Simulation summary

Calculations on CeRuAsO (space group P4/nmm) with GGA-PBEsol yield a polycrystalline shear wave velocity of 2.799 km s⁻¹ and a Debye temperature from elastic wave velocities of 365.8 K.

With HSE06+D3(BJ), we obtain for Mg2TeCl2 (space group #164) a calculated energy band gap of 1.99 eV.

With GGA-PBEsol, we obtain for h-zirconium ruthenium phosphide (space group #189) a V/N of 14.9 Å³/atom.

Calculations on RuPt2Al4 (space group C2/m) with GGA-PBEsol yield a ⟨d⟩ from the Ru site to its 6 NNs of 2.503 Å.

Calculations on BaAlTe2F (space group #123) (lattice parameters set to BaScTe2F values) with GGA-PBEsol yield a density of electronic states g(E) within roughly 0.2 eV on either side of the Fermi level of 0.268 states/eV per atom, a Hill-averaged shear modulus GH of 25.33 GPa, a modulus of elasticity (Hill average) of 61.98 GPa, a C11 of 70.34 GPa, a C12 of 19.74 GPa and a C13 of 23.43 GPa.

Calculations on Fe5Si7 (space group #107) (biaxial ε∥ = -3%, (001) plane) with GGA-PBEsol yield a net spin moment of 0.18 Bohr magnetons per atom.

Calculations on Pb2Sn2HgS5 (space group #8) (under biaxial strain of +1.5% in the (001) plane, other dimensions fixed) with HSE yield a calculated direct gap Eg,dir of 1.137 eV, a hole conductivity effective mass (directional harmonic mean) of 0.414 mₑ, an E_strain of 2.637 meV per atom and an average in-plane stress (σxx + σyy)/2 (tensile > 0) of 1.105 GPa.

Calculations on NiAs-type BeTe (space group P63/mmc) (at 20 GPa) with HSE yield a V/N of 15.7 Å³/atom.

Calculations on triiron boride (space group #62) (uniaxial strain ∥ [001]: +0.5%) with GGA-PBEsol yield a V/N of 9.3 Å³/atom.

Calculations on Co3GeTe4 (space group #121) with HSE (remark: doubtful) yield a V/N of 30.6 Å³/atom.

Calculations on TlPbGeO3F (space group #187) (at a pressure of 10 GPa) with SCAN0 yield a calculated energy band gap of 3.56 eV.

Calculations on CrPt4 (space group P-1) (-1.2% biaxial strain in the (100) plane) with r²SCAN yield a net spin moment of 0.00 Bohr magnetons per atom.

With r²SCAN, we obtain for K2CdSnBr6 (space group R3) a hole conductivity effective mass (directional harmonic mean) of 0.848 mₑ, a Hill-averaged shear modulus GH of 6.95 GPa, a modulus of elasticity (Hill average) of 19.00 GPa, a C11 of 37.53 GPa and a C12 of 23.63 GPa.

With r²SCAN, we obtain for Ca3Sc2O6 (space group #139) a calculated direct gap Eg,dir of 3.372 eV.

In experiments on SnS (Pnma), the volume is 24.19 Å³/atom (diffraction). Calculations on tin(II) sulfide (space group #221) with GGA-PBEsol yield a V/N of 21.0 Å³/atom.

Calculations on ReVS2Se2 (space group #187) (lattice parameters set to ZrVS2Se2 values) with HSE yield a net spin moment of 0.32 Bohr magnetons per atom.

As measured, unstrained AgAlO2 (P63/mmc) has a volume of 11.09 Å³/atom (diffraction). Calculations on delafossite silver aluminum oxide (space group #166) (uniaxial strain ∥ [1-100]: -2.4%) with HSE yield a V/N of 10.9 Å³/atom.

Calculations on BaLaFeSnO6 (space group #7) (ferromagnetic (001) planes stacked antiferromagnetically) with TASK yield a net spin moment of 0.00 Bohr magnetons per atom.

With GGA-PBEsol, we obtain for RuFeCoGa (space group #111) a bulk elastic modulus of 226 GPa.

With WC, we obtain for SrCa2N2 (space group #164) a CBM effective mass of 0.26 mₑ.

With GGA-PBEsol, we obtain for Li5PS (space group #123) (remark: without LO-TO splitting) a highest optical phonon frequency at Γ of 487 cm⁻¹.

Calculations on Ca2PdAu3In2 (space group P3m1) (-1% biaxial strain in the (0001) plane) with r²SCAN yield a density of electronic states g(E) within roughly 0.2 eV on either side of the Fermi level of 0.456 states/eV per atom, an E_strain of 2.021 meV per atom and an average in-plane stress (σxx + σyy)/2 (tensile > 0) of -1.617 GPa.

Calculations on CaMgTi4O10 (space group Amm2) (+1% uniaxial strain along [001]) with GGA-PBEsol yield a V/N of 13.9 Å³/atom.

With QSGW, we obtain for antiperovskite Ca3SnO (biaxial ε∥ = +0.75%, (110) plane) a calculated energy band gap of 0.79 eV.